Calculations on the (001) surface of Rb2CaBr4 in C2/m (8.1 Å film) with HISS yield a computed energy band gap of 5.53 eV.
Calculations on CaV3O8 in C2/m with DFT-r2SCAN yield a computed energy band gap of 0.00 eV.
With DFT-HSE06, we obtain for La₂FeGe₄ in Amm2 a computed energy band gap of 0.00 eV.
Calculations on NbPt₂ in Fmmm with r²SCAN+SOC yield a computed energy band gap of 0.00 eV.
Calculations on BaTeS in P2₁/m with HSE06+D3 yield a computed energy band gap of 0.94 eV.
Calculations on Ta₂Mo₃(0001) surface in R-3m (film thickness 18.5 Å) with DFT-HSE06 yield a computed energy band gap of 0.00 eV.
Calculations on SrYAgSSe₂ in Cmcm with DFT (LDA) yield a computed energy band gap of 1.38 eV.
Calculations on NbFeNiGa(100) surface in I-4m2 (film thickness 5.8 Å) with DFT-PBEsol yield a computed energy band gap of 0.00 eV.
With DFT-r2SCAN, we obtain for CoPtNi₂Al₂(110) surface in P4mm (film thickness 8.0 Å) a computed energy band gap of 0.00 eV.
Calculations on YSc₂S₃(10-10) surface in P-3m1 (film thickness 12.9 Å) with DFT-HSE06 yield a computed energy band gap of 0.00 eV.
Calculations on Li₂ZrO₃ in Cmmm with DFT-r2SCAN yield a computed energy band gap of 4.07 eV. Experiment gives Li2ZrO3 (C2/c) a smallest direct gap of 5.5 eV (powder, UV-vis diffuse reflectance).
With DFT-r2SCAN, we obtain for ordered Mg₀.₅Zn₀.₅O(100) surface in P4/nmm (film thickness 9.0 Å) a computed energy band gap of 1.38 eV. In experiments on Mg0.5Zn0.5O (alloy), the band gap is 4.5 eV (film).
Calculations on baddeleyite-type HfO₂(110) surface (film thickness 10.8 Å) with HSE12 yield a computed energy band gap of 5.70 eV. In experiments on bulk HfO2 (monoclinic, P21/c), the band gap is 5.7 eV.
With DFT-HSE06, we obtain for RbTlO(010) surface in C2/m (film thickness 11.0 Å) a computed energy band gap of 1.94 eV.
Calculations on In₄BiP₃ in Imma with BLYP yield a computed energy band gap of 0.00 eV.
With DFT-r2SCAN, we obtain for the (311) surface of L12 TaIr3 in Pm-3m (3.5 Å film) a computed energy band gap of 0.00 eV.
Calculations on the (100) surface of rammelsbergite (NiAs2) in Pnnm (4.7 Å film) with DFT-PBEsol yield a computed energy band gap of 0.00 eV. Experimentally, bulk NiAs2 (β, rammelsbergite, marcasite type, Pnnm) has a band gap of 0.05 eV (ceramic, approximate thermal gap from 400-500 K data, sintered sample, resistivity versus temperature).
Calculations on Sc₆FeSe₂(10-10) surface in P-62m (film thickness 19.0 Å) with DFT-HSE06 yield a computed energy band gap of 0.00 eV.
Calculations on Bi₄Se₃SCl₄ in Pm with r²SCAN+D4 yield a computed energy band gap of 2.02 eV.
Calculations on SrRhZnIn in R3m with DFT-PBEsol yield a computed energy band gap of 0.00 eV.
Calculations on RuRh₂Pd(110) surface in P4/mmm (film thickness 3.8 Å) with optB88-vdW yield a computed energy band gap of 0.00 eV.
With DFT-HSE06, we obtain for GaSb in Cmc21 a computed energy band gap of 0.71 eV. Measurements on GaSb (sphalerite, F-43m) find a band gap of 0.7 eV.
Calculations on TiCo₄Ge₆ in I-42m with DFT-PBEsol yield a computed energy band gap of 0.00 eV.
Calculations on the (11-20) surface of RuRhCoAl in P3m1 (5.4 Å film) with r²SCAN+rVV10 yield a computed energy band gap of 0.00 eV.